compound & space group & theory & atomic volume [Å³ per atom] & experiment \\
\hline
Al$_{5}$GaY$_{6}$ & Cmmm, No. 65 & r²SCAN & 23 & - \\
V3TeI4Cl3 & Cm & r2SCAN+U+rVV10 & 29 & - \\
FeMnY$_{2}$Si$_{2}$ & P$\bar{4}$m2, No. 115 & r²SCAN & 19 & - \\
CaBa$_{2}$Se$_{3}$ & Fddd, No. 70 & r2SCAN+rVV10 & 33 & - \\
GaTi$_{2}$ScC & P4/mmm, No. 123 & r²SCAN & 15 & - \\
VNiNa$_{2}$F$_{7}$ & Imma, No. 74 & r2SCAN+U & 13 & - \\
Sn$_{2}$Pd$_{8}$Te & I4/mmm, No. 139 & r²SCAN & 17 & - \\
FeC4O4Br2 & C2 & r2SCAN+U+rVV10 & 18 & volume 18.77 Å³/atom (120 K, diffraction) \\
Ga$_{2}$IrSc$_{2}$ & P4/mbm, No. 127 & r²SCAN & 17 & - \\
Sc2PdSe & Cmcm & r²SCAN & 20 & - \\
Lu2Zn17 & P63/mmc & r²SCAN & 15 & Lu2Zn17 (R-3m): volume 15.85 Å³/atom (diffraction) \\
LaLiPH & P4/nmm, No. 129 & r²SCAN & 17 & - \\